Within PET-OMat-S (machine-learned potential), Li3Sn (space group Fm-3m) is found to have a volume per atom of 17.8 Å3/atom.

Ru4IrCoSi2 (space group P-4m2) was studied in SevenNet-l3i5 (machine-learned potential) (remark: doubtful: it relaxed to a cell whose proportions differ from the given one's by over 8%), where its volume per atom equals 13.1 Å3/atom.

LaNiO3 (space group Imma) was studied in r²SCAN, where its volume per atom equals 11.1 Å3/atom. In experiments on LaNiO3 (R-3c), the volume is 11.25 Å³/atom (diffraction).

Li2SrGeSe4 (space group I-42m) (at 2 GPa) was studied in GGA-PBEsol, where its volume per atom equals 22.4 Å3/atom.